Simulation summary

4H-Ge [P6_3/mmc]; DFT-PBEsol; unit-cell edge length a: 4.016 Å; length of lattice vector c: 13.16 Å; crystal density: 5.248 g cm⁻³; mean distance to the closest neighbouring atom: 2.457 Å; shortest distance between non-H atoms: 2.454 Å [expt.: a = 3.99, c = 13.107 Å (4-layer polytype, powder X-ray diffraction refinement); Ge (diamond cubic, Fd-3m): density = 5.323 g/cm³ (293 K)]
L21 Ru2FeSi; DFT-PBEsol; magnetic moment: 0.95 Bohr magnetons per atom
HfC [I4/mmm], neutral Hf vacancy, +0.5% biaxial strain in the (001) plane, 32-atom supercell; DFT-PBEsol; electronic density of states near the Fermi level (within about 0.4 eV): 0.249 states/eV per atom
CdSn5O6 [Pmm2], S substituting for O (site 1 of 4), 1 in 12; r2SCAN+D3(BJ); electronic density of states near the Fermi level (within about 0.4 eV): 0.090 states/eV per atom
ZnTe, (10-10)-oriented film, approximately 7 Å thick, with S on the outermost Te sites; DFT-PBEsol; mean distance to the closest neighbouring atom: 2.361 Å; vertical distance between the top and bottom atoms: 4.190 Å; nearest-neighbour separation between a substitutional atom and the host film: 2.223 Å
MnCoPdNi [Pmm2], (110)-oriented surface, t_film = 4.2 Å; revPBE; magnetic moment: 1.69 Bohr magnetons per atom
Ti2TaNbCo12 [I4/mmm]; PW91 (remark: doubtful: it includes the strain energy of another functional's geometry); formation energy: -0.23 eV/atom
NbV2SnO8 [Immm]; DFT-r2SCAN; crystal density: 5.561 g cm⁻³; mean distance to the closest neighbouring atom: 1.970 Å; unit-cell edge length a: 6.193 Å; b: 6.498 Å; length of lattice vector c: 6.552 Å; average nearest-neighbor distance around Sn (CN = 6): 2.063 Å
OsRuAs4 [P2/m], (110) surface, 5.3 Å film; DFT-PBEsol (remark: doubtful: it includes the strain energy of another functional's geometry); surface energy σ: 0.95 J m-2
Ba6SnSiO10 [I-42m]; DFT-PBEsol; formation energy: -2.66 eV/atom
HfNbO4 [P-4m2], Sb substituting for Nb, 1 out of 4; DFT-PBE (remark: doubtful: it includes the strain energy of another functional's geometry); substitution energy: 2.01 eV
3R-MoTe2, 2D sheet, layer count 1; rev-vdW-DF2; formation energy: -0.17 eV/atom